Calculated properties

compound	space group	system	method	remark	V/N [Å3/atom]	lab value
LiZnP	F-43m	-	DFT-PBEsol	-	15.3	volume = 16.08 Å³/atom (diffraction)
indium mononitride	-	-	PBE+SOC	-	16.1	volume = 15.39 Å³/atom (diffraction)
defect chalcopyrite HgAl2Se4	-	-	DFT (LDA)	-	24.4	volume = 24.99 Å³/atom (diffraction)
C15 ZrMo2	#227	-	DFT-r2SCAN	-	18.3	volume = 17.92 Å³/atom (diffraction)
lanthanum yttriate	#156	-	DFT-PBEsol	-	14.6	-
1T-stannic sulfide	-	(0001) plane strained biaxially by +1%	SevenNet-l3i5+D3(BJ) (machine-learned potential)	-	22.8	-
chalcopyrite silver gallium ditelluride	-	-	DFT-PBEsol	-	29.8	volume = 29.51 Å³/atom (diffraction)
antifluorite disodium telluride	-	at 6 GPa	DFT-PBE	-	26.8	Na2Te (Fm-3m) at ambient pressure: volume = 32.42 Å³/atom (diffraction)
GeC7	#215	-	GFN1-xTB (tight binding)	-	7.1	-
Ta2MoN3	P-6m2	-	PET-MAD-S 1.6 (machine-learned potential)	-	10.5	-
zinc-blende boron monophosphide	#216	at 6 GPa	PBE+D4	-	11.0	BP (F-43m) at ambient pressure: volume = 11.77 Å³/atom (diffraction)
zircon-type yttrium(III) phosphate	-	-	DFT-PBEsol	-	11.9	volume = 11.90 Å³/atom (diffraction)
MgAgBi	#216	-	DFT (LDA)	-	23.4	-
LiGa3	#221	-	DFT-PBEsol	-	15.9	-
AlBAs2	R3m	-0.75% biaxial strain in the (0001) plane	PET-OMAD-S (machine-learned potential)	-	18.0	-
NaCl-type strontium monosulfide	-	uniaxial [001] strain of -0.5%	DFT-PBEsol	-	26.5	unstrained SrS (Fm-3m): volume = 27.14 Å³/atom (diffraction)
PtS	P42/mmc	-3% biaxial strain in the (001) plane	GFN1-xTB (tight binding)	doubtful: it relaxed to a cell whose proportions differ from the given one's by over 8%	18.2	unstrained PtS (P42/mmc): volume = 18.36 Å³/atom (diffraction)
TaP	P-6m2	-	PET-OMat-S (machine-learned potential)	-	15.9	-
CsSnP	#129	-	MACE-MPA-0 (machine-learned potential)	-	44.2	-
L12 NbIr3	-	-	DFT-PBEsol	-	14.6	volume = 14.72 Å³/atom (diffraction)
alpha-silver gallate	#166	-	PET-OMat-S (machine-learned potential)	-	12.5	AgGaO2 (Pna21): volume = 13.59 Å³/atom (293 K, diffraction)
Au5Ag	#155	-	r2SCAN+D3(BJ)-ATM+SOC	-	17.2	-
B1 lithium chloride	-	at 7.5 GPa	r2SCAN+D3(BJ)	-	14.1	LiCl (Fm-3m) at ambient pressure: volume = 17.00 Å³/atom (diffraction)
Sn2GeSi	#115	uniaxial [001] strain of +1%	RPBE	-	29.8	-
cadmium(II) telluride	-	-	DFT-PBE	-	36.4	volume = 34.01 Å³/atom (diffraction)
wurtzite zinc monosulfide	-	(0001) plane strained biaxially by -1%	CHGNet 0.3.0 (machine-learned potential)	-	20.1	unstrained ZnS (P63mc): volume = 19.81 Å³/atom (diffraction)
Mo2NbCN2	#156	-	PET-OMat-S (machine-learned potential)	-	10.6	-
ZrMoC2	#187	-	DFT-PBEsol	-	11.2	-
bcc elemental sodium	-	at 4 GPa	DFT-PBEsol	-	27.0	Na (Im-3m) at ambient pressure: volume = 37.71 Å³/atom (5 K, diffraction)
OsAl2	I4/mmm	-0.5% biaxial strain in the (110) plane	DFT-PBEsol	-	13.7	-
LiF	Fm-3m	-	LAK	-	7.9	volume = 8.17 Å³/atom (diffraction)
alpha-elemental tin	#227	(001) plane strained biaxially by -1%	GFN1-xTB (tight binding)	-	34.2	unstrained Sn (Fd-3m): volume = 34.19 Å³/atom (diffraction)